Calculated properties

crystal  space group  case  theory  remark  result  measured
Na6Cl5I  Cmmm  +1.5% biaxial (001) strain at constant perpendicular cell length  HSE06@PBE  -  theoretical smallest direct gap 5.600 eV  -
Ge2NF  Aem2  -  PBE0@PBE  -  theoretical band gap 1.79 eV  -
As3N5  Imm2  (100) biaxial strain, ε = -2.4%  r²SCAN  -  volume 10.8 Å³/atom  -
LaIrIn5  P4/mmm  +0.8% biaxial strain in the (001) plane  PBE  -  volume 25.2 Å³/atom  -
GeSi2N4  R3m  -1.2% uniaxial strain along [1-100]  GFN1-xTB (tight binding)  -  theoretical band gap 2.83 eV  -
Li2PdO2  Immm  +3% biaxial (100) strain at constant perpendicular cell length  PBE  -  mean distance to the nearest neighbour 2.026 Å; shortest distance from O to its first shell of neighbours 2.015 Å; longest distance from O to its first shell of neighbours 2.091 Å  -
Hg2SeTe  P3m1  +3% uniaxial strain along [11-20]  r²SCAN  without LO-TO splitting  highest zone-center phonon frequency 157 cm-1  -
BaBrI  P3m1  -  HSE06@PBE  -  theoretical smallest direct gap 4.949 eV  BaBrI (Pnma): band gap 5.58 eV (measured exciton peak)
TaPtSe4  C2/c  uniaxially strained by +0.75% along [010]  PBE+D3(BJ)  -  density of states within about 0.4 eV of the Fermi level 0.501 states/eV per atom; energy relative to the unstrained cell 0.350 meV/atom; uniaxial stress, positive in tension 0.787 GPa  -
SiO2  P6_222  uniaxially strained by +1.5% along [1-100]  PBE  -  mean electron effective mass 0.52 m_e  SiO2 (amorphous): electron mass 0.5 m_e (film, tunnelling effective mass, thermally grown thin oxide, Fowler-Nordheim tunnelling)
GaTe  -  nanosheet  PBEsol  -  mean electron effective mass 0.27 m_e  -
Ag2SnBr4Cl2  I4/mmm  -  AM05  -  mean electron effective mass 0.31 m_e  -
InGa3Sb2As2  Amm2  -  PBE+D3(BJ)  -  formation energy -0.15 eV/atom  -
fluorite-type CoSi2  Fm-3m  -  GFN1-xTB (tight binding)  -  longitudinal speed of sound in a polycrystal 7.028 km/s; transverse speed of sound in a polycrystal 3.013 km/s; elastic Debye temperature 423.9 K  Debye temperature 510 K
Y4Pd4AlBi  P4/m  +3% uniaxial strain along [100]  AM05  -  density of states within about 0.2 eV of the Fermi level 0.604 states/eV per atom  -
MnCoPtNi  Imma  (001) biaxial strain, ε = -3%  PBEsol  doubtful  net magnetic moment 1.25 μB/atom  -
Ni4GeSi3  R3  -  RPBE  -  formation energy -0.30 eV/atom  -
Y3Sc2GaN6  Cm  -  r²SCAN  -  mean electron effective mass 0.27 m_e  -
PdNiSi  P3m1  uniaxially strained by +0.5% along [1-100]  optB88-vdW  doubtful: it relaxed to a cell whose proportions differ from the given one's by over 8%  volume 13.6 Å³/atom  -
AuAlS2  P4/mmm  (010) biaxial strain, ε = +0.5%  rev-vdW-DF2  -  lattice constant c 5.142 Å; density 6.802 g/cm³; mean distance to the nearest neighbour 2.571 Å; shortest distance from Au to its first shell of neighbours 2.571 Å; longest distance from Au to its first shell of neighbours 2.615 Å; strain normal to the (010) plane -0.502 %  -
BaCaFeNbO6  F-43m  with the lattice vectors of SrCaFeNbO6  revPBE  -  density of states within about 0.2 eV of the Fermi level 0.429 states/eV per atom; spin polarisation near the Fermi level -99.41 %; largest spin moment on one atom 0.875 μB  -
CrWN2  P-6m2  -0.5% biaxial strain in the (0001) plane  PBEsol  -  lattice constant a 2.778 Å; lattice constant c 5.406 Å; density 12.13 g/cm³; mean distance to the nearest neighbour 2.083 Å; shortest distance from Cr to its first shell of neighbours 2.069 Å; longest distance from Cr to its first shell of neighbours 2.069 Å  -
Ge2SbInTe5  P3m1  (0001) biaxial strain, ε = +1.2%  r2SCAN+rVV10  -  volume 29.7 Å³/atom  -
8H-ZnS  P63mc  -2% biaxial strain in the (0001) plane  PBE  -  hole mass (harmonic mean over directions) 0.426 m_e; energy relative to the unstrained cell 8.387 meV/atom; mean in-plane stress, positive in tension -3.121 GPa  unstrained ZnS (phase not stated): hole mass 0.59 m_e